Simulation summary

We ran hybrid DFT (HSE06) on Cs₄BaSr₃As₂Sb₂ (Fmm2, orthorhombic) and found that its calculated band gap is 1.59 eV.
When MnIr₃ (P2/m, monoclinic) is calculated with DFT (PBEsol), the formation enthalpy is -0.10 eV atom⁻¹.
We ran DFT (PBEsol) on CrAsSiO (P4/nmm, tetragonal) and found that its calculated band gap is 0.00 eV.
When KHTe (P2₁/m, monoclinic) is calculated with r²SCAN50+SOC, the calculated band gap is 5.48 eV.
When Cd₂HfZn₃ (P4/mmm, tetragonal) is calculated with WC, the density of states within about 0.2 eV of the Fermi energy is 0.312 states/eV per atom.
We ran DFT (PBEsol) on Al₃NP₂ (Imm2, orthorhombic) and found that its bulk modulus B0 is 110 GPa.
When Cd3SnSe4 (I-42m) is calculated with DFT-LDA (remark: doubtful: the cell is unstable against strain in DFT), the c11 is 63.33 GPa, the c12 is 53.24 GPa, the c13 is 52.67 GPa, the c33 is 62.22 GPa and the c44 is -14.25 GPa.
When In₆Sb₂SeS₃ (Amm2, orthorhombic) is calculated with DFT (r2SCAN), the volume is 25.0 Å³ per atom.
We ran DFT (PBEsol) on Ba2TaSnO6 (P4/mmm) and found that its formation enthalpy is -2.65 eV atom⁻¹.
When copper (Cu) (+1.5% biaxial strain parallel to (110), zero out-of-plane strain) is calculated with GFN1-xTB (tight binding), the strain-induced change in total energy is 3.039 meV atom⁻¹ and the mean in-plane stress (negative in compression) is 2.149 GPa.
We ran MACE-MPA-0 (machine-learned potential) on CsRb2Na3Bi2 (R-3m) and found that its bulk modulus B0 is 12 GPa.
When Ca₂ZnNi₂ (C2/m, monoclinic) is calculated with DFT (r2SCAN), the cell parameter a is 6.658 angstrom, the unit cell dimension b is 8.742 angstrom, the cell parameter along the c axis is 4.123 angstrom, the density is 4.618 g cm⁻³, the mean NN distance is 2.663 angstrom and the mean separation ⟨d⟩ between nickel and its 10 closest neighbors is 2.801 angstrom.
When In2S3 (R-3) is calculated with DFT (PBEsol), the volume is 22.8 Å³ per atom. Experimentally, In2S3 (R-3c) has a volume of 21.83 Å³/atom (diffraction).
We ran hybrid DFT (HSE06) on BaSr₃O₈ (Imm2, orthorhombic) and found that its calculated band gap is 4.34 eV.
When Na₃Ba₃P₂Sb (P6̄2m, hexagonal) is calculated with DFT (r2SCAN), the directionally averaged hole effective mass (harmonic mean) is 0.363 m_0.
When MgZnLa4N4 (Cmmm) is calculated with hybrid DFT (HSE06), the formation enthalpy is -1.00 eV atom⁻¹.
When half-Heusler TiIrSb is calculated with DFT (PBEsol), the calculated band gap is 0.83 eV. Experimentally, TiIrSb (F-43m) has an optical gap of 2.4 eV (diffuse reflectance).
We ran DFT (PBEsol) on AlB₄N₃P₂ (R3m, rhombohedral) and found that its bulk modulus B0 is 217 GPa.
When NaN3 (I4/mcm) is calculated with DFT (PBEsol), the c13 is 7.05 GPa, the c33 is 54.18 GPa, the c44 is 9.32 GPa, the Poisson's ratio (Hill) is 0.282, the longitudinal wave velocity of the polycrystalline aggregate is 4.988 km/s and the polycrystalline transverse sound velocity is 2.748 km/s.
We ran DFT (PBEsol) on CaZrPbO5 (P-1) (+2.4% uniaxial strain along [100]) (remark: without LO-TO splitting) and found that its highest optical phonon frequency at Γ is 680 cm-1.
We ran PBE0 on CsAg₂CeCl₆ (R3, rhombohedral) and found that its calculated band gap is 4.62 eV.
We ran G0W0+BSE on calcium tellurate (CaTeO₄) (P2/c, monoclinic) (using the CaWO₄ cell parameters) and found that its Eb^exc of the direct-exciton ground state is 0.997 eV and its refractive index at λ = 589 nm from the Bethe–Salpeter equation is 1.862.
When ZnN (F-43m) is calculated with DFT (PBEsol), the density of states within about 0.2 eV of the Fermi energy is 0.753 states/eV per atom and the mean carrier speed at the Fermi energy is 4.641 10⁵ m/s.
We ran GW (G0W0@r²SCAN) on half-Heusler HfCoBi and found that its calculated band gap is 1.21 eV.
When BeCu₂SnS₄ (I4̄2m, tetragonal) is calculated with hybrid DFT (HSE06), the volume is 18.5 Å³ per atom.
When SrLiZn (P4/nmm, tetragonal) is calculated with hybrid DFT (HSE06) (remark: doubtful: it relaxed to a cell whose proportions differ from the given one's by over 8%), the density of states within about 0.2 eV of the Fermi energy is 0.683 states/eV per atom.
When NbAs2 (C2/m) (-3% biaxial strain in the (100) plane) is calculated with N12, the calculated band gap is 0.00 eV. Measurements on unstrained NbAs2 (C2/m) find a band gap of 0 eV (a metal, no gap).
We ran DFT (PBEsol) on Lu₃Zr (Pm3̄m, cubic) and found that its polarization-averaged intraband plasma energy is 3.279 eV, its orientation-averaged ρλ product is 13.90 10⁻¹⁶ Ω m², its Poisson's ratio (Hill) is 0.259, its longitudinal wave velocity of the polycrystalline aggregate is 3.210 km/s, its polycrystalline transverse sound velocity is 1.830 km/s and its θD from the mean sound velocity is 205.6 K.
When La₂NiCuC (P4/mmm, tetragonal) is calculated with DFT (r2SCAN), the volume is 20.6 Å³ per atom.
We ran DFT (r2SCAN) on V₄B₂SnGe (P6̄m2, hexagonal) and found that its ρ(300 K) is 31.6 uOhm cm.
We ran hybrid DFT (HSE06) on Sc₂TiO (Cmmm, orthorhombic) and found that its volume is 16.0 Å³ per atom.
When La₂Au₄Zn₃Cd (C222, orthorhombic) is calculated with OFR2 (remark: doubtful: it includes the strain energy of another functional's geometry), the formation enthalpy is -0.57 eV atom⁻¹.